Dy2AlGe2 (P4/mbm): theory against experiment

### Volume
| source | value | notes |
|---|---|---|
| DFT (r2SCAN) | 20.81 Å³/atom | calculated |
| DFT (PBE) | 21.25 Å³/atom | calculated |
| lab | 21.14 Å³/atom | 295 K, diffraction |